First-principles data

HSEsol run on NbNi5 (space group C2/m, No. 12) finished: cell volume per atom = 11.1 A^3/atom
r2SCAN run on Ca3GeO (space group Imma, No. 74), ε_[010] = +0.75%, uniaxial finished: cell volume per atom = 21.0 A^3/atom [lab value: unstrained Ca3GeO (Pm-3m): volume = 21.14 Å³/atom (diffraction)]
r2SCAN+D3(BJ) run on Cu2SnTe3 (space group Imm2, No. 44) finished: cell volume per atom = 28.1 A^3/atom
MACE-MPA-0 (machine-learned potential) run on V3Se4 (space group P-1, No. 2), ε_[100] = +0.75%, uniaxial finished: cell volume per atom = 18.5 A^3/atom [lab value: unstrained V3Se4 (C2/m): volume = 18.24 Å³/atom (diffraction)]
PBEsol run on B2 HfRu, ε_[111] = -1.5%, uniaxial finished: cell volume per atom = 16.3 A^3/atom [lab value: unstrained HfRu (Pm-3m): volume = 16.77 Å³/atom (diffraction)]
PBEsol run on BaMgSeSO8 (space group R3, No. 146), at a pressure of 10 GPa finished: cell volume per atom = 11.5 A^3/atom
r2SCAN+rVV10 run on NbPt2Se4Te2 (space group Cm, No. 8), ε_[010] = +1%, uniaxial finished: cell volume per atom = 23.8 A^3/atom
PET-OMat-S (machine-learned potential) run on FeMnPtPd2Ni3 (space group Pm, No. 6), at a pressure of 1.5 GPa finished: cell volume per atom = 13.1 A^3/atom